## Mg3ZrTa2Zn3Sn3 in P-1, triclinic
DFT-HSE06 results
density of states within about 0.4 eV of the Fermi energy: 0.398 states/eV per atom
alloy formation enthalpy from the Pmmm parent compounds MgZrZnSn and MgTaZnSn: 3.287 meV per atom

## Mo5B2P in I4/mcm
DFT-r2SCAN results
density of states within about 0.4 eV of the Fermi energy: 0.621 states/eV per atom

## ScZr2Fe in Pnma, orthorhombic, point defect W(Sc), x_W = 25%
DFT-HSE06 results
density of states within about 0.4 eV of the Fermi energy: 0.683 states/eV per atom

## La2RuPd in Fm-3m, cubic, neutral point defect Ru(La), periodic cell with 32 atoms
TM results
density of states within about 0.4 eV of the Fermi energy: 0.719 states/eV per atom

## SrCu2Si2 in I4/mmm, tetragonal, point defect Ag(Cu), site fraction 1/10
DFT-PBEsol results
density of states within about 0.4 eV of the Fermi energy: 0.330 states/eV per atom

## Mg4In4Ga in Cm, monoclinic
DFT-PBEsol results
density of states within about 0.4 eV of the Fermi energy: 0.413 states/eV per atom

## fct CoPt
DFT-PBEsol results
density of states within about 0.4 eV of the Fermi energy: 1.171 states/eV per atom
spin polarization near EF: -53.82 %
maximum local spin moment: 1.864 μ_B
lab value: ordered moment = 1.7 μB (for Co, on a powder)

## Y4Po3Te in Pm-3m, cubic
DFT-HSE06 results
density of states within about 0.4 eV of the Fermi energy: 0.646 states/eV per atom

## TiCrCo2 in P4/mmm, neutral Co-on-Ti antisite, 32-atom cell
GAM results
remark: doubtful
density of states within about 0.4 eV of the Fermi energy: 0.753 states/eV per atom
spin polarization near EF: 25.53 %
cell spin magnetic moment: 37.49 μ_B
maximum local spin moment: 2.466 μ_B

## Sr2Au4Zn3Ga in C222, orthorhombic, point defect Al(Zn) (4-fold site), site fraction 1/9
DFT-PBEsol results
density of states within about 0.4 eV of the Fermi energy: 0.433 states/eV per atom

## titanium monoselenide (TiSe) in Pnma, orthorhombic
DFT-PBEsol results
density of states within about 0.4 eV of the Fermi energy: 0.615 states/eV per atom

## W3VS7Te in P3m1, trigonal, neutral point defect Te(S) (site 2 of 7), periodic cell with 36 atoms
r²SCAN+D3(BJ) results
density of states within about 0.4 eV of the Fermi energy: 0.118 states/eV per atom
spin polarization near EF: -51.37 %
cell spin magnetic moment: 2.998 μ_B
maximum local spin moment: 0.897 μ_B

## TiTa6W5 in Immm, neutral Ti-on-Ta antisite (next to 1 Ti and 7 W), 24-atom cell
r²SCAN+SOC results
density of states within about 0.4 eV of the Fermi energy: 0.922 states/eV per atom

## Sr2Pt4Zn3Al in P-4m2, Cu substituting for Pt (site 2 of 3), 25% Cu
DFT (LDA) results
density of states within about 0.4 eV of the Fermi energy: 0.410 states/eV per atom

## Cu3Au-type TiPt3
HSE12s results
density of states within about 0.4 eV of the Fermi energy: 0.372 states/eV per atom

## Ti2Rh in I4/mmm, tetragonal, point defect Nb(Ti), x_Nb = 10%
TASK results
density of states within about 0.4 eV of the Fermi energy: 0.521 states/eV per atom

## Cu3Au-type NbIr3
r²SCAN-L results
density of states within about 0.4 eV of the Fermi energy: 0.435 states/eV per atom

## AuCu4 in C2/m, neutral Cu vacancy, 30-atom cell
DFT-r2SCAN results
density of states within about 0.4 eV of the Fermi energy: 0.282 states/eV per atom

## ScHf2ZrN4 in P2/m, neutral Sc vacancy, 32-atom cell
SG4 results
density of states within about 0.4 eV of the Fermi energy: 0.249 states/eV per atom

## Zr2MoFe3 in R-3m, rhombohedral, point defect Hf(Zr), site fraction 1/12
DFT-HSE06 results
density of states within about 0.4 eV of the Fermi energy: 0.517 states/eV per atom
spin polarization near EF: 0.18 %
cell spin magnetic moment: 0.700 μ_B
maximum local spin moment: 2.980 μ_B

## rock-salt chromium nitride, point defect Ru(Cr), site fraction 1/16
DFT-r2SCAN results
remark: not the ground state
density of states within about 0.4 eV of the Fermi energy: 0.394 states/eV per atom
spin polarization near EF: 93.27 %
cell spin magnetic moment: 44 μ_B
maximum local spin moment: 2.637 μ_B

## La2Ni3P4 in P-4m2, neutral Ni vacancy (site 2 of 3), 36-atom cell
DFT-r2SCAN results
density of states within about 0.4 eV of the Fermi energy: 0.404 states/eV per atom

## Ru7CoAl8 in Cmmm, orthorhombic, neutral point defect v(Al) (next to 8 Ru), periodic cell with 32 atoms
DFT-PBEsol results
density of states within about 0.4 eV of the Fermi energy: 0.861 states/eV per atom

## Mg2Pt4AlSi3 in P-4m2, tetragonal, neutral point defect Pt(Si) (8-fold site), periodic cell with 40 atoms
SCAN+rVV10 results
density of states within about 0.4 eV of the Fermi energy: 0.326 states/eV per atom